DFT results

We ran r2SCAN meta-GGA on orthorhombic ordered Ti₀.₇₅Hf₀.₂₅C (Cmmm) and found that its formation energy is -1.04 eV per atom.

We ran DFT (PBEsol) on Gd2C (R-3m) and found that its ρ_calc is 7.974 g/cm^3, its average nearest-neighbor distance is 2.468 angstrom, its unit-cell parameter a is 3.589 angstrom, its lattice constant c is 18.29 angstrom and its Gd-site bond length averaged over the 3 nearest neighbours is 2.468 angstrom.

We ran HSE06 hybrid DFT on rhombohedral RuCoNi₂Si₈ (R3̄m) (-2% uniaxial strain along [1-100]) and found that its density of states N(E) averaged over approximately EF ± 0.4 eV is 0.208 states/eV per atom.

We ran DFT-LDA on triclinic PtPdSe₃S (P1) (remark: doubtful: it includes the strain energy of another functional's geometry) and found that its energy relative to the Cm ordering is 1.153 meV per atom.

When trigonal Ta₂CSeTe (P3m1) is calculated with vdW-DF-cx, the formation energy is -0.70 eV per atom.

We ran PET-OMat-S (machine-learned potential) on trigonal Eu₂O₂Se (P3̄m1) (+4.5% uniaxial strain along [11-20], other dimensions held) and found that its strain energy per atom is 13.84 meV per atom and its σ_uniaxial (tensile > 0) is 4.928 GPa.

We ran HSE06 hybrid DFT on trigonal ScTi₃Bi₂P₂ (P3m1) and found that its density of states N(E) averaged over approximately EF ± 0.2 eV is 0.487 states/eV per atom.

When tetragonal ordered PbS₀.₈Se₀.₂ (I4/m) is calculated with DFT-LDA (remark: doubtful: the gap is so narrow that the bands may be inverted), the average electron effective mass is 0.12 m0.

We ran DFT-LDA on tetragonal LaCdIn₂Al₄ (P4/mmm) (+3% uniaxial strain along [110]) and found that its cell volume per atom is 22.1 Å^3/atom.

We ran r2SCAN meta-GGA on triclinic HfTi₂Si₃ (P1̄) and found that its cell volume per atom is 15.5 Å^3/atom.

We ran rev-vdW-DF2 on orthorhombic VW₃Se₈ (Pmm2) (-1% biaxial strain in the (010) plane) and found that its density of states N(E) averaged over approximately EF ± 0.4 eV is 0.357 states/eV per atom, its strain energy per atom is 2.805 meV per atom and its mean in-plane stress (negative in compression) is -2.221 GPa.

When orthorhombic TaCuB (Cmcm) (at 8 GPa) is calculated with DFT (PBEsol), the density of states N(E) averaged over approximately EF ± 0.2 eV is 0.348 states/eV per atom.

We ran r2SCAN meta-GGA on SrCa2Te3 (C2/m) (C2/m order) (remark: doubtful) and found that its average electron effective mass is 0.36 m0.

We ran vdW-DF on monoclinic WCoRu₃ (Cm) (-0.5% uniaxial strain along [001]) and found that its density of states N(E) averaged over approximately EF ± 0.2 eV is 1.010 states/eV per atom.

We ran HSEsol on Au4CuIn4 (I-42m) and found that its density of states N(E) averaged over approximately EF ± 0.2 eV is 0.269 states/eV per atom.

We ran MACE-MPA-0 (machine-learned potential) on trigonal Ir₃CuAl₆ (P3m1) and found that its cell volume per atom is 15.7 Å^3/atom.

When trigonal Zr₂Pt₂Se₅Te₃ (P3m1) (+1.2% biaxial strain in the (0001) plane) is calculated with HSE06+D3(BJ), the density of states N(E) averaged over approximately EF ± 0.4 eV is 0.212 states/eV per atom.

We ran PET-OMat-S+D3(BJ) (machine-learned potential) on hexagonal SrNiO3 (P63/mmc) (remark: without LO-TO splitting) and found that its maximum zone-center phonon frequency (no LO-TO splitting) is 656 1/cm.

When rhombohedral Ba₂TlNbO₆ (R3̄) (-0.8% uniaxial strain along [0001]) is calculated with HSE06 hybrid DFT, the cell volume per atom is 14.7 Å^3/atom.

When monoclinic Sr₂CdGeN (P2₁/m) (-1% biaxial strain in the (001) plane) is calculated with r2SCAN meta-GGA, the density of states N(E) averaged over approximately EF ± 0.2 eV is 0.433 states/eV per atom, the strain energy per atom is 1.601 meV per atom and the mean in-plane stress (negative in compression) is -1.052 GPa.

When orthorhombic ScAuSn (Pnma) is calculated with r2SCAN meta-GGA, the formation energy is -0.65 eV per atom.

When orthorhombic GaVO₄ (Pnc2) is calculated with HSE06 hybrid DFT, the theoretical direct band gap is 3.656 eV.

Measurements on MgSiO3 (Pbca) find a volume of 10.42 Å³/atom (diffraction). We ran CHGNet 0.3.0 (machine-learned potential) on MgSiO3 post-perovskite (Cmcm) and found that its cell volume per atom is 8.3 Å^3/atom.

We ran r2SCAN meta-GGA on Au15AgSn4 (P4/mmm) (on the lattice of Pd15AgSn4) and found that its incompressibility is 280 GPa.

We ran DFT (PBEsol) on tetragonal NiNbGe₂ (P4/nmm) (spins alternating (100) planes) and found that its magnetic moment per atom is 0.00 μ_B/atom.

We ran SevenNet-0 (machine-learned potential) on Sn5Si8C (R3m) (remark: doubtful: it relaxed to a cell whose proportions differ from the given one's by over 8%) and found that its incompressibility is 57 GPa.

When trigonal TaSn₃S₅Te₃ (P3m1) is calculated with SCAN+rVV10, the theoretical band gap Eg is 0.00 eV.

In the lab, MgZn2O3 (alloy, P63mc) shows a band gap of 3.99 eV (film, optical transmission). We ran HSE06 hybrid DFT on trigonal MgZn₂O₃ (P3̄m1) and found that its theoretical direct band gap is 3.321 eV.

We ran DFT (PBEsol) on tetragonal Rb₂VBr₅ (I4mm) (-1.6% uniaxial strain along [001]) (remark: doubtful: the average over energy may be far from the value at the Fermi level itself, and can even change the other way) and found that its density of states N(E) averaged over approximately EF ± 0.2 eV is 0.815 states/eV per atom.

When cubic TiRuRhB (F4̄3m) is calculated with PET-OMat-S (machine-learned potential), the cell volume per atom is 12.3 Å^3/atom.

When BaCaHg2As2 (P-3m1) is calculated with r2SCAN meta-GGA, the ρ_calc is 7.403 g/cm^3, the average nearest-neighbor distance is 3.028 angstrom, the unit-cell parameter a is 4.917 angstrom, the lattice constant c is 7.803 angstrom and the Hg-site bond length averaged over the 3 nearest neighbours is 2.853 angstrom.

When Au8In2Bi (P-1) is calculated with MACE-MPA-0 (machine-learned potential) (remark: doubtful), the arithmetic mean of the Voigt and Reuss shear moduli is 9.99 GPa, the VRH Young's modulus is 28.83 GPa, the ν_VRH is 0.444, the longitudinal acoustic velocity (polycrystalline average) is 2.598 km s⁻¹, the polycrystalline shear wave velocity is 0.828 km s⁻¹ and the Debye temperature derived from elastic moduli is 101.9 K.